Simulation summary

orthorhombic ZrCu2Cs2Te4 (#21) (-0.75% biaxial strain in the (001) plane) was studied in PET-OMat-S (machine-learned potential), where its energy relative to the unstrained structure equals 0.562 meV per atom and its mean in-plane stress σ_∥ (positive = tensile) equals -0.349 GPa.
C2H7N3S2 (P-1) was studied in TM (remark: doubtful: it includes the strain energy of another functional's geometry), where its formation energy per atom equals -0.03 eV per atom.
tetragonal SnInNaTe4 (#82) was studied in DFT (r2SCAN), where its cell volume per atom equals 38.9 A^3/atom.
monoclinic RuPtGeSi (#6) was studied in SevenNet-0 (machine-learned potential) (remark: doubtful: it relaxed to a cell whose proportions differ from the given one's by over 8%; without LO-TO splitting), where its highest-frequency Γ mode without LO–TO splitting equals 341 1/cm.
Ba3CaGe2O8 (P-3m1) was studied in r²SCAN0, where its theoretical VBM–CBM gap equals 7.18 eV.
hexagonal Cu2Y2Se (#187) was studied in PET-OMat-S (machine-learned potential) (remark: without LO-TO splitting), where its highest-frequency Γ mode without LO–TO splitting equals 256 1/cm.
Within MGGAC, hexagonal Ga2Cu2ZrHf (#187) (P-6m2 order with 50% unlike pairs) is found to have a near-Fermi-level density of states (DOS, window half-width ≈ 0.4 eV) of 0.613 states/eV per atom.
Within OFR2, tetragonal Pt7Cr (#139) is found to have a net magnetization of 0.34 μB/atom.
Within DFT-PBEsol, orthorhombic Al2In3B3P8 (#16) (+1% biaxial strain in the (010) plane) is found to have a cell volume per atom of 18.5 A^3/atom.
hexagonal Ta3WS8 (#187) was studied in r²SCAN+rVV10, where its formation energy per atom equals -1.17 eV per atom.
Within DFT (LDA), tetragonal Cu2BeI4 (#121) is found to have a cell volume per atom of 27.1 A^3/atom.
trigonal CoCdCsH6 (#149) (at 9 GPa) was studied in MN12-L, where its conduction-band effective mass equals 1.19 m₀.
Within DFT-PBEsol, hexagonal CuEu (#194) is found to have a bulk modulus B_0 of 28 GPa.
CISb (Pmmn) was studied in TASK, where its conduction-band effective mass equals 1.06 m₀.
Within HSE06+D3, monoclinic C22H18N4O6S2 (#14) (+1% uniaxial strain along [100]) is found to have an a of 14.18 Å, a lattice parameter b of 5.127 Å, a lattice parameter c of 17.13 Å, a volumetric mass density of 1.598 g/cc, an average nearest-neighbor distance ⟨d_NN⟩ of 1.198 Å and a shortest center-to-vertex distance in the O coordination polyhedron of 1.221 Å. When C22H18N4O6S2 (P21/c) is measured, a = 14.149 Å (single crystal, 123 K, single-crystal X-ray diffraction, on the paper's own axes).
Within DFT (r2SCAN), trigonal Ga8P4As3Sb (#156) (remark: doubtful: the gap is so narrow that the bands may be crossed or inverted) is found to have a theoretical E_g (direct) of 0.041 eV.
tetragonal HfSiSe (#129) was studied in DFT (r2SCAN) (remark: doubtful: it relaxed to a cell whose proportions differ from the given one's by over 8%), where its elastic modulus C44 equals 44.55 GPa, its Poisson's ratio (Voigt–Reuss–Hill average) equals 0.157, its aggregate compressional wave velocity V_P equals 3.725 km s⁻¹, its polycrystalline shear wave velocity equals 2.375 km s⁻¹ and its θ_D from the mean sound velocity equals 290.2 K.
Within DFT-PBEsol, rhombohedral CuPtZr3Hf3 (#146) is found to have a bulk modulus B_0 of 131 GPa.
trigonal In3Pt2 (#164) (-4.5% uniaxial strain along [0001]) was studied in DFT-PBEsol, where its theoretical VBM–CBM gap equals 0.00 eV.
Within DFT-PBEsol, rhombohedral FeRbF6 (#166) is found to have an elastic modulus C33 of 36.14 GPa, an elastic modulus C44 of 3.72 GPa, a maximum local spin moment of 2.354 Bohr magnetons and a Poisson's ratio (Voigt–Reuss–Hill average) of 0.317.
orthorhombic ordered Cs0.5Na2.5As (#71) was studied in MACE-MPA-0 (machine-learned potential), where its formation energy per atom equals -0.37 eV per atom.
Within HSEsol, hcp Ti (+6.75% shear strain between [0001] and [11-20]) is found to have an average v_F of 4.431 10⁵ m/s.
tetragonal Rh4MnNb5 (#123) was studied in hybrid DFT (HSE06), where its theoretical VBM–CBM gap equals 0.00 eV.
Within WC, orthorhombic PtCr (#51) (on the lattice of VPt) is found to have a near-Fermi-level density of states (DOS, window half-width ≈ 0.2 eV) of 1.050 states/eV per atom and an average v_F of 2.513 10⁵ m/s.
tetragonal Pt2CoMgB (#123) (on the lattice of MgCoNi2B) was studied in SCAN, where its theoretical VBM–CBM gap equals 0.00 eV.
Sc2TaCo (Imm2) (+2% biaxial strain in the (010) plane) was studied in DFT-PBEsol, where its near-Fermi-level density of states (DOS, window half-width ≈ 0.2 eV) equals 0.939 states/eV per atom, its average v_F equals 2.561 10⁵ m/s, its energy relative to the unstrained structure equals 9.585 meV per atom and its mean in-plane stress σ_∥ (positive = tensile) equals 4.178 GPa.
tetragonal Zr3Ba4O10 (#139) (at 12 GPa) was studied in DFT (r2SCAN), where its cell volume per atom equals 14.6 A^3/atom.
Within rSCAN, tetragonal NbS (#109) (remark: doubtful: it includes the strain energy of another functional's geometry) is found to have a total energy with respect to the NiAs structure type of -5.20 meV per atom.
orthorhombic AlN (#42) was studied in rVV10, where its volumetric mass density equals 2.673 g/cc, its average nearest-neighbor distance ⟨d_NN⟩ equals 1.816 Å, its a equals 3.234 Å, its lattice parameter b equals 5.938 Å, its lattice parameter c equals 5.304 Å and its avg. NN distance at the Al site (3 neighbors) equals 1.819 Å. Measurements on AlN (wurtzite, P63mc) find a density of 3.27 g/cm³ (ceramic).
monoclinic Ti2CoS4 (#12) (at 2 GPa) was studied in MACE-MPA-0 (machine-learned potential), where its cell volume per atom equals 15.6 A^3/atom.
orthorhombic Y2LaCaTe4 (#65) was studied in PET-OMat-S (machine-learned potential), where its energy relative to the P2/m ordering equals 18.98 meV per atom.
Within vdW-DF-cx, tetragonal AgCo2 (#139) (remark: without LO-TO splitting) is found to have a highest-frequency Γ mode without LO–TO splitting of 276 1/cm.